First-principles data

## TlInSe [P21/m]
PBEsol results
atomic volume: 29.8 Å3/atom

## cubic AlNiSb [F-43m]
PBEsol results
formation enthalpy: -0.37 eV per atom

## rhombohedral Ag₃Mg₂Sc₂ [R-3m]
HSE06 results
calculated band gap Eg: 0.00 eV

## AgNCO [Cmcm], +1% biaxial strain in the (100) plane
LDA results
remark: doubtful: it relaxed to a cell whose proportions differ from the given one's by over 8%
atomic volume: 13.0 Å3/atom

## monoclinic Cd₄GeO₈Sn [C2/m]
r2SCAN+D3(BJ) results
conduction-band effective mass: 0.20 m₀

## orthorhombic Cd₂S₄Th [Cmmm]
r²SCAN results
lowest zone-center optical phonon frequency (negative if imaginary): 22.45 cm-1

## tetragonal AgAlLa₄ [P4/mmm]
BEEF-vdW results
atomic volume: 31.1 Å3/atom

## rhombohedral AlInSb₂ [R3m]
PET-OMAD-S (machine-learned potential) results
atomic volume: 31.8 Å3/atom

## cubic MgOSc₃ [Pm-3m], sheared by +3% between the [110] and [001] axes
HSE12 results
remark: without LO-TO splitting
maximum zone-center phonon frequency (no LO-TO splitting): 412 cm-1

## hexagonal BaSrZn₄ [P6/mmm], same cell size and shape as BaSrAu₄
r²SCAN results
near-Fermi-level density of states (DOS, window half-width ≈ 0.2 eV): 0.865 states/eV per atom
direction-averaged Drude plasma frequency: 4.205 eV
bare in-plane plasma frequency ωp,ab: 4.627 eV
c-axis Drude plasma frequency: 3.199 eV
product of resistivity and electron mean free path, averaged over directions: 14.57 10⁻¹⁶ Ω m²
(ρλ)_ab: 12.65 10⁻¹⁶ Ω m²

## orthorhombic HgTe₃Zn₂ [Imm2]
GLLB-SC results
conduction-band effective mass: 0.05 m₀

## GaAs [P42/mnm], +3.6% biaxial strain in the (001) plane
PBEsol results
atomic volume: 25.6 Å3/atom
observed: unstrained GaAs (F-43m): volume 22.59 Å³/atom (diffraction)